Calculated properties

Formula, Symmetry, System, Functional, Remark, Result, measured
MgZnAl, I4mm, -, HSE12s, -, V/N 17.8 Å³/atom, -
RbLi₂BiBr₃Cl₃, #1, (100) in-plane biaxial strain of -0.5%, evGW0@r2SCAN, -, calculated band-gap energy 5.97 eV, -
Zn₄S₃Se, #115, -, r²SCAN, without LO-TO splitting, highest phonon wavenumber at q = 0 (without LO–TO splitting) 330 1/cm, -
TlGaPAs, #160, -, PET-MAD-S 1.6 (machine-learned potential), without LO-TO splitting, highest phonon wavenumber at q = 0 (without LO–TO splitting) 353 1/cm, -
ScHfNi, #129, -, GGA-PBEsol, -, elastic stiffness constant C33 172.1 GPa; elastic stiffness constant C44 27.83 GPa; isotropically averaged Drude plasma energy 3.252 eV; ω_p (basal plane) 3.353 eV; intraband plasma energy for polarisation parallel to the c axis 3.043 eV; direction-averaged resistivity scaling figure of merit (ρ_0λ) 13.72 10⁻¹⁶ Ω m², -
germanium dioxide, #33, [100] axis strained uniaxially by -1%, r2SCAN+rVV10, -, V/N 14.6 Å³/atom, unstrained GeO2 (P42/mnm): volume 9.23 Å³/atom (diffraction)
YAg2GaS4, I-4, -, MACE-MPA-0 (machine-learned potential), -, bulk modulus B 48 GPa, -
IrSn₂, #225, -, r2SCAN+rVV10, -, V/N 21.3 Å³/atom, volume 21.22 Å³/atom (diffraction)
ZrNi₆Al, #123, under an applied pressure of 16 GPa, HISS, -, lowest q = 0 optical phonon frequency ν_opt (minus sign if imaginary) 160.2 1/cm, -
NaSr₂LaS₄, #10, -, r²SCAN, -, CBM effective mass 0.52 m0, -
SrCaIn₄O₈, #216, constrained to the SrCaSc₄O₈ lattice, GGA-PBEsol, -, calculated band-gap energy 2.32 eV, -
tetragonal barium peroxide, -, "[001], [110] shear strain component = +4.5%", OFR2, -, strain energy 3.137 meV atom⁻¹; tangential stress 1.388 GPa, -
3C-silicon carbide, -, (111) in-plane biaxial strain of +4.5%, GGA-PBEsol, -, V/N 11.2 Å³/atom, unstrained SiC (F-43m): volume 10.35 Å³/atom (diffraction)
MgGe2HgTe4, P2/m, -, vdW-DF3-opt1, -, calculated band-gap energy 0.00 eV, -
Cu₂CdSnSSe₃, #8, [010] axis strained uniaxially by +2%, r2SCAN+rVV10, -, V/N 23.5 Å³/atom, -
Ta₂FeCoCu₄, #65, -, GGA-PBEsol, -, bulk modulus B 218 GPa, -
gallium tantalate, #65, -, QSGW, -, calculated E_g^dir 4.699 eV, -
MgZnSe2, Pmn21, -, MS1, doubtful: it relaxed to a cell whose proportions differ from the given one's by over 8%, V/N 25.7 Å³/atom, -
Cr3Si-type Ti₃Pt, -, (111) in-plane biaxial strain of +1%, GGA-PBEsol, -, lowest q = 0 optical phonon frequency ν_opt (minus sign if imaginary) 115.0 1/cm, -
Al₅P₂As₃, #44, -, HSE, -, calculated band-gap energy 2.13 eV, -
Au₂ZnSiTe₄, #82, -, r²SCAN, -, ΔE_f -0.16 eV atom⁻¹, -
Ta₃In, #123, [001] axis strained uniaxially by +2.4%, GGA-PBEsol, -, density of states N(E) averaged over approximately E_F ± 0.2 eV 0.537 states/eV per atom; average band velocity magnitude at E_F 3.819 10⁵ m/s; isotropically averaged Drude plasma energy 3.862 eV; ω_p (basal plane) 4.371 eV; intraband plasma energy for polarisation parallel to the c axis 2.555 eV; direction-averaged resistivity scaling figure of merit (ρ_0λ) 16.73 10⁻¹⁶ Ω m², -
TlPbGaH₆, #156, -, r²SCAN, doubtful, lowest q = 0 optical phonon frequency ν_opt (minus sign if imaginary) -75.95 1/cm, -
Al4Sn2TeS, I-4, -, OFR2, doubtful, m_h* (harmonic average over directions) 0.536 m0, -
BaAu2HfSe3S, P1, -, DD-RSH-CAM, -, calculated E_g^dir 2.156 eV, -
Y₆AlGaN₂, #225, "[110], [001] shear strain component = +4.5%", GGA-PBEsol, -, density of states N(E) averaged over approximately E_F ± 0.2 eV 0.380 states/eV per atom; strain energy 8.586 meV atom⁻¹; tangential stress 2.927 GPa, -
Ti₄C₃N, #221, -, HSE, -, bulk modulus B 288 GPa, -
PtAl₄Ge, #123, -, r2SCAN+rVV10, -, V/N 17.6 Å³/atom, -
Li₂AgBiF₆, #146, -, r²SCAN, -, static relative permittivity 11.6, -
Mg₂ScSn, #123, "(001) in-plane biaxial strain of +2.4%, no out-of-plane cell relaxation", HSE, -, lowest q = 0 optical phonon frequency ν_opt (minus sign if imaginary) 134.8 1/cm, -
Hf₄RhAu, #123, -, r²SCAN, -, phonon-limited basal-plane resistivity at 300 K 19.24 micro-ohm cm; ρ_ph(300 K) along c 53.76 micro-ohm cm; electron-phonon coupling strength λ 0.307; electron MFP at 300 K 7.168 nm, -
Zr₆WPt, #139, constrained to the Nb₆WPt lattice, r²SCAN, -, density of states N(E) averaged over approximately E_F ± 0.2 eV 1.002 states/eV per atom, -